{"formula": "Sr3Rb2I8", "sg": "R-3m", "xc": "HSE06", "calculated minimum vertical gap between the valence and conduction bands [eV]": 5.05}
{"formula": "GeSb4Se7", "sg": "P-3m1", "xc": "vdW-DF-cx", "density [g/cm^3]": 5.99, "formation energy with respect to competing phases [meV/atom]": -3, "DOS at the Fermi level [per eV per atom]": 0.00}
{"formula": "Al4SiC4", "sg": "Pnma", "case": "spin-restricted", "xc": "r2SCAN", "cell volume per atom [Å3/atom]": 11.2, "lab value": "Al4SiC4 (P63mc): volume 11.20 Å³/atom (298 K, diffraction)"}
{"formula": "TaTiSb", "sg": "I4/mmm", "xc": "r2SCAN", "magnetic moment [Bohr magnetons per atom]": 0.00}